First-principles data

Q: What does MACE-MPA-0 (machine-learned potential) give for Pd8Te (I4/mmm) (+0.75% [110] uniaxial strain)?
A: The volume is 16 Å³/atom.

Q: What does MACE-MPA-0 (machine-learned potential) give for Sc5AsTe4 (Immm)?
A: The shear modulus (Hill average) is 29.68 GPa, the Young's modulus (Hill average) is 76.90 GPa, the Poisson's ratio (Hill average) is 0.295, the longitudinal speed of sound in a polycrystal is 4.324 km/s, the transverse speed of sound in a polycrystal is 2.330 km/s and the elastic Debye temperature is 266.2 K.

Q: What does r²SCAN+rVV10 give for NiSe2 (P-3m1)?
A: The formation energy is -0.3 eV/atom.
Measurements on NiSe2 (Pa-3) find a formation enthalpy of -109 kJ/mol (give or take 0.044, at 298 K).

Task: estimate the r2SCAN result for ZnSnBi2 (Fm-3m).
Answer: density 9.200 g/cm³, mean distance to the nearest neighbour 3.280 Å, lattice constant a 7.575 Å and mean distance from the Zn site to its 8 nearest neighbours 3.280 Å

Task: estimate the evGW@r²SCAN result for Ge3SbO4F3 (P1) (on the lattice of Ge3PO4F3).
Answer: calculated smallest direct gap 5.270 eV

Q: What does PET-MAD-S 1.6 (machine-learned potential) give for Hg3BiI3 (Pm) (-1.5% [010] uniaxial strain)?
A: The volume is 40 Å³/atom.

Q: What does AM05 give for BaNiF6 (R-3m) (biaxially strained by +1.5% in the (0001) plane)?
A: The hole mass (harmonic mean over directions) is 5.477 m_e.

Task: estimate the HSE06 result for MgHg2Zn3Te6 (Pmm2) (at 2 GPa).
Answer: volume 31 Å³/atom

Q: What does PBEsol give for BaBi2HfO6 (R3)?
A: The volume is 16 Å³/atom.

Q: What does LAK give for TiPtNiGa (F-43m)?
A: The volume is 14 Å³/atom.

Q: What does PBEsol give for CaZrSeO6 (P312) (biaxially strained by -1.6% in the (11-20) plane)?
A: The mean electron effective mass is 0.54 m_e.

Task: estimate the r2SCAN result for In3Ga2AlP6 (Pm) (shear strain of +6.75% between the [010] and [100] directions).
Answer: hole mass (harmonic mean over directions) 0.254 m_e, energy relative to the unstrained cell 18.34 meV/atom and shear stress 3.801 GPa

Q: What does r2SCAN give for Na2SeO4 (Cmcm)?
A: The volume is 14 Å³/atom.
Measurements on Na2SeO4 (Fddd) find a volume of 13.94 Å³/atom (diffraction).

Task: estimate the PBEsol result for CaAu4Pt2 (I4/mmm).
Answer: density of states within about 0.2 eV of the Fermi level 0.406 states/eV per atom

Task: estimate the SevenNet-0 (machine-learned potential) result for Mg3S2Te (P63mc).
Answer: bulk modulus 44 GPa

Task: estimate the PET-OMat-S+D3(BJ) (machine-learned potential) result for Ruddlesden–Popper Sr3Ti2O7 (I4/mmm).
Answer: volume 13 Å³/atom
Experimentally, it has a volume of 12.92 Å³/atom (diffraction).